First-principles data

## Al$_5$CoMoTi (space group P4/mmm), neutral titanium monovacancy (V$_{Ti}$), 32-atom cell
GGA-PBE results
average nearest-neighbor outward relaxation at the defect site: -0.031 Å
greatest distance moved by any host atom: 0.131 Å

## LiAlH4 (space group P-43m), (110) surface, 14.2 Å film
DFT-LDA results
electron affinity (EA): 3.70 eV

## MoW$_2$Ge$_6$ (space group C222)
r2SCAN+D3(BJ)-ATM results
atomic volume: 14.9 Å³/atom

## MnNa$_4$K$_2$Cl$_8$ (space group I4/mmm)
HSE results
calculated E$_g$: 4.87 eV

## NiPt$_5$Si$_3$ (space group Amm2)
GGA-PBEsol results
Debye temperature from elastic constants: 249.6 K

## luzonite-type Ga$_3$InAs$_4$, silicon on the arsenic site (Si$_{As}$), 6.25% Si
r²SCAN results
calculated widest DOS gap near the Fermi level E$_F$: 0.537 eV
calculated HOMO-LUMO energy gap ΔE$_{HL}$: 0.000 eV
experimental value: In0.25Ga0.75As (alloy, F-43m): band gap = 1.18 eV (film, strained on GaAs, optical measurement)

## AlGaHgO$_4$ (space group R3m)
GGA-PBEsol results
E$_{form}$: -1.73 eV/atom

## TaS (space group P-6m2)
PET-OMAD-S (machine-learned potential) results
atomic volume: 15.0 Å³/atom

## hexagonal tungsten mononitride (space group P$\bar{6}$m2), neutral tungsten monovacancy (V$_{W}$), 36-atom cell
GGA-PBEsol results
density of states within about 0.4 eV of the Fermi energy: 0.424 states/eV per atom

## Bi$_2$SrBa$_3$ (space group Immm)
GGA-PBEsol results
remark: without LO-TO splitting
highest phonon wavenumber at q = 0 (without LO–TO splitting): 114 1/cm

## PtSnS$_4$ (space group C2/m), 2D sheet, 2 layers
HSE06@PBE results
calculated direct gap E$_g$,dir: 2.001 eV

## rhombohedral barium titanate (space group R3m)
GGA-PBEsol results
atomic volume: 12.9 Å³/atom
experimental value: volume = 12.84 Å³/atom (diffraction)

## BiBr3 (space group P-31m)
vdW-DF-cx results
CBM effective mass: 0.50 m_0

## β-silicon nitride (space group P6$_3$/m), neutral silicon monovacancy (V$_{Si}$), 28-atom cell
GGA-PBEsol results
remark: doubtful: the moment doesn't fit the electron count, so bands are partly filled on this k-mesh
net spin magnetization integrated over the cell: 3.698 μB
maximum local spin moment: 0.651 μB

## Ag$_3$Li (space group P6$_3$/mmc), under +3% of biaxial strain in the (0001) plane
GGA-PBE results
remark: doubtful
density of states within about 0.4 eV of the Fermi energy: 0.254 states/eV per atom

## alpha-CsCl (space group Pm-3m), neutral Cs vacancy, 32-atom cell, Cl-rich
GGA-PBE results
remark: doubtful: it includes the strain energy of another functional's geometry
energy of formation: 0.40 eV

## HfTiSi4 (space group Amm2)
GGA-PBE results
density of states within about 0.4 eV of the Fermi energy: 0.270 states/eV per atom

## Ge$_2$SiC (space group Cm), gallium on the germanium site (Ga$_{Ge}$) (next to 3 C and 1 Ge), 25% Ga
GGA-PBEsol results
density of states within about 0.4 eV of the Fermi energy: 0.137 states/eV per atom

## W$_2$S$_3$Te (space group Pmc2$_1$), 2D sheet, 1 layer
PBE+D3(BJ) results
cleavage energy E$_{cl}$: 0.58 J/m2

## MoNbSSe$_3$ (space group P3m1), iron on the molybdenum site (Fe$_{Mo}$) (next to 6 Se), 1 in 6
MACE-MPA-0 (machine-learned potential) results
remark: doubtful: it includes the strain energy of another functional's geometry
substitutional energy: 1.84 eV

## (001)-oriented Co$_2$Ir surface (space group C2/c), 10.4 Å film
GGA-PBEsol results
calculated E$_g$: 0.00 eV

## (101)-oriented bismuth oxyselenide surface (space group I4/mmm), 11.2 Å film
PBE+D4 results
ionization potential: 4.64 eV
experimental value: Bi2O2Se (I4/mmm): ionisation energy = 5.1 eV (n-type, valence band level)

## tungsten disulfide (space group P6$_3$/mmc), 2D sheet, 5 layers
PBE+D3(BJ) results
calculated E$_g$: 1.01 eV
experimental value: WS2 (monolayer, P63/mmc): band gap = 2.41 eV (monolayer, 20 K, reflectance contrast spectroscopy)

## InAlZnSe$_4$ (space group I$\bar{4}$), neutral copper interstitial (Cu$_{i}$), 35-atom cell, from the pure elements
r2SCAN+rVV10 results
remark: doubtful: it includes the strain energy of another functional's geometry
energy of formation: 1.23 eV